rVV10 run on HfZrSnSe6 (space group #149) (remark: without LO-TO splitting) finished: ω_max(Γ) = 217 cm-1
HSE run on Sr3SSe2 (space group P-3m1) (remark: without LO-TO splitting) finished: ω_max(Γ) = 234 cm-1
GGA-PBEsol run on alpha-sodium cobalt oxide, -2% biaxial strain in the (0001) plane (remark: without LO-TO splitting) finished: ω_max(Γ) = 594 cm-1 [experiment: unstrained NaCoO2 (R-3m): highest zone-centre phonon 586 cm⁻¹ (powder, Raman scattering)]
r²SCAN run on CaGaH5 (space group #4), +3% biaxial strain in the (001) plane (remark: without LO-TO splitting) finished: ω_max(Γ) = 1965 cm-1
r²SCAN run on LiMgLaPd2 (space group #119), -0.8% uniaxial strain along [100] (remark: without LO-TO splitting) finished: ω_max(Γ) = 383 cm-1
r2SCAN+D3(BJ) run on Ga3TeSe2 (space group Cm), +1% biaxial strain in the (001) plane (remark: without LO-TO splitting) finished: ω_max(Γ) = 300 cm-1
r²SCAN run on In5N2PAs2 (space group R3m), +2.4% biaxial strain in the (0001) plane, other dimensions held (remark: without LO-TO splitting) finished: ω_max(Γ) = 514 cm-1
GGA-PBEsol run on stannite Cu2HgGeS4 (remark: without LO-TO splitting) finished: ω_max(Γ) = 367 cm-1
PBE0 run on CsGeSbI6 (space group #149) (remark: without LO-TO splitting) finished: ω_max(Γ) = 164 cm-1
GGA-PBEsol run on TiZrWN3 (space group #174) (remark: without LO-TO splitting) finished: ω_max(Γ) = 595 cm-1
GGA-PBEsol run on Sr2CaRuS6 (space group #87) (remark: without LO-TO splitting) finished: ω_max(Γ) = 394 cm-1
GGA-PBEsol run on NbMoGe2 (space group #44) (remark: without LO-TO splitting) finished: ω_max(Γ) = 294 cm-1
GGA-PBEsol run on dimanganese boride (space group #140) (remark: without LO-TO splitting) finished: ω_max(Γ) = 636 cm-1
r2SCAN+D3(BJ)-ATM run on Y2SiMoO8 (space group #82), +2.4% biaxial strain in the (001) plane (remark: without LO-TO splitting) finished: ω_max(Γ) = 880 cm-1
AM05 run on stannite copper cadmium germanium selenide (remark: without LO-TO splitting) finished: ω_max(Γ) = 256 cm-1 [experiment: Cu2CdGeSe4 (Pmn21): highest zone-centre phonon 277 cm⁻¹ (powder, 295 K, micro-Raman)]
HSE run on LaTiAu2Zn (space group #119) (remark: without LO-TO splitting) finished: ω_max(Γ) = 212 cm-1